Computed values

formula	space group	case	theory	result	measured
IrNi2	I4/mmm	-	DFT-r2SCAN	lattice parameter a 2.630 Å; c-axis lattice parameter 10.24 Å; mass density 14.51 g/cm^3; mean nearest-neighbour (NN) spacing 2.498 Å; shortest interatomic distance d$_{min}$ 2.471 Å	-
ordered BaMg$_{0.5}$Zn$_{1.5}$Si$_2$	No. 115	substitutional Pb on the Si site (site 1 of 3), x_Pb = 25%	DFT-r2SCAN	lattice parameter a 4.571 Å; c-axis lattice parameter 11.01 Å; average distance from the impurity site to the 4 nearest atoms 2.781 Å; change in average atomic volume 7.626 %	-
beryllium telluride (BeTe)	No. 216	substitutional Si on the Be site, substituted fraction x = 1/27	DFT-r2SCAN	lattice parameter a 5.693 Å; average distance from the impurity site to the 4 nearest atoms 2.737 Å; change in average atomic volume 1.853 %	-
trirutile-type MgBi$_2$O$_6$	-	substitutional Re on the Bi site, substituted fraction x = 1/8	DFT-r2SCAN	lattice parameter a 4.836 Å; c-axis lattice parameter 9.800 Å; average distance from the impurity site to the 6 nearest atoms 1.900 Å; change in average atomic volume 0.103 %	-
HfV$_6$Ge$_6$	No. 191	substitutional Mo on the vanadium site, substituted fraction x = 1/18	DFT-r2SCAN	lattice parameter a 5.162 Å; c-axis lattice parameter 8.396 Å; average distance from the impurity site to the 10 nearest atoms 2.629 Å; change in average atomic volume 0.514 %	-
ordered Mg$_7$In$_{0.5}$Ga$_{0.5}$	No. 123	substitutional Li on the Ga site, substituted fraction x = 1/4	DFT-r2SCAN	lattice parameter a 6.293 Å; c-axis lattice parameter 8.921 Å; average distance from the impurity site to the 12 nearest atoms 3.151 Å; change in average atomic volume 0.582 %	-
Ga$_3$Al$_4$P$_4$As$_3$	No. 160	substitutional Te on the P site (site 2 of 4), substituted fraction x = 1/12	DFT-r2SCAN	lattice parameter a 3.961 Å; c-axis lattice parameter 67.39 Å; average distance from the impurity site to the 4 nearest atoms 2.687 Å; change in average atomic volume 1.825 %	-
CsCdZn$_3$As$_3$	No. 25	-	DFT-r2SCAN	lattice parameter a 4.234 Å; lattice parameter b 4.311 Å; c-axis lattice parameter 10.78 Å	-
RhPtCu2	R3m	-	DFT-r2SCAN	lattice parameter a 2.673 Å; c-axis lattice parameter 25.73 Å; mass density 13.30 g/cm^3; mean nearest-neighbour (NN) spacing 2.623 Å; shortest interatomic distance d$_{min}$ 2.603 Å	-
Ta10Ga6N	P-31m	Ge substituting for Ga, 1 in 12	DFT-r2SCAN	lattice parameter a 7.672 Å; c-axis lattice parameter 5.238 Å; average distance from the impurity site to the 12 nearest atoms 2.845 Å; change in average atomic volume -0.042 %	-
YSc$_5$N$_6$	No. 123	-	DFT-r2SCAN	lattice parameter a 3.243 Å; c-axis lattice parameter 13.69 Å	-
La$_6$Ge$_3$I$_5$	No. 2	substitutional Se on the I site (site 2 of 3), substituted fraction x = 1/10	DFT-r2SCAN	lattice parameter a 4.475 Å; lattice parameter b 10.05 Å; c-axis lattice parameter 12.13 Å; average distance from the impurity site to the 3 nearest atoms 2.915 Å; change in average atomic volume 0.189 %	-
CrRh$_2$Sn	No. 123	-	DFT-PBEsol	lattice parameter a 4.101 Å; c-axis lattice parameter 3.559 Å	-
La2RhCo3As4	C222	Si substituting for As (site 1 of 3), 1 in 12	DFT-r2SCAN	lattice parameter a 5.970 Å; lattice parameter b 5.989 Å; c-axis lattice parameter 9.537 Å; average distance from the impurity site to the 4 nearest atoms 2.341 Å; change in average atomic volume -0.568 %	-
Sr$_2$CuFeO$_3$S	No. 129	-	DFT-r2SCAN	lattice parameter a 3.900 Å; c-axis lattice parameter 15.61 Å	a = 3.902, c = 15.644 Å (300 K, synchrotron powder X-ray diffraction)
Al4CO4	Cmc21	Li substituting for Al (site 2 of 3), 1 in 24	DFT-HSE06	lattice parameter a 5.792 Å; lattice parameter b 8.488 Å; c-axis lattice parameter 9.142 Å; change in average atomic volume 0.767 %	-
ilmenite-type CuVO$_3$	No. 148	substitutional Ta on the Cu site, substituted fraction x = 1/8	DFT-r2SCAN	lattice parameter a 4.985 Å; c-axis lattice parameter 14.03 Å; average distance from the impurity site to the 6 nearest atoms 2.001 Å; change in average atomic volume 2.050 %	-
orthorhombic magnesium silicon nitride	-	substitutional Re on the Mg site, x_Re = 25%	DFT-HSE06	lattice parameter a 5.213 Å; lattice parameter b 6.641 Å; c-axis lattice parameter 4.921 Å; average distance from the impurity site to the 4 nearest atoms 2.196 Å; change in average atomic volume 0.735 %	-
MgScNO	No. 123	-	DFT-r2SCAN	lattice parameter a 3.115 Å; c-axis lattice parameter 4.370 Å	-
Zr$_3$SSe$_3$Te$_2$	No. 156	substitutional Sc on the Zr site (site 3 of 3), substituted fraction x = 1/12	r2SCAN+D3(BJ)	lattice parameter a 3.824 Å; c-axis lattice parameter 18.73 Å; average distance from the impurity site to the 6 nearest atoms 2.656 Å; change in average atomic volume -1.641 %	-
fluorite-type platinum dialuminide	-	substitutional Sb on the Al site, substituted fraction x = 1/16	DFT-r2SCAN	lattice parameter a 5.942 Å; average distance from the impurity site to the 4 nearest atoms 2.627 Å; change in average atomic volume 1.917 %	-
In$_3$Al$_3$P$_4$Sb$_2$	No. 1	-	DFT-r2SCAN	lattice parameter a 4.157 Å; lattice parameter b 6.853 Å; c-axis lattice parameter 11.05 Å	-
Ta$_4$C$_2$SbAs	No. 187	-	DFT-r2SCAN	lattice parameter a 3.349 Å; c-axis lattice parameter 12.34 Å	-
Mg$_2$SiTe$_4$	No. 121	substitutional Bi on the Si site, substituted fraction x = 1/8	DFT-r2SCAN	lattice parameter a 6.619 Å; c-axis lattice parameter 11.21 Å; average distance from the impurity site to the 4 nearest atoms 2.926 Å; change in average atomic volume 0.992 %	-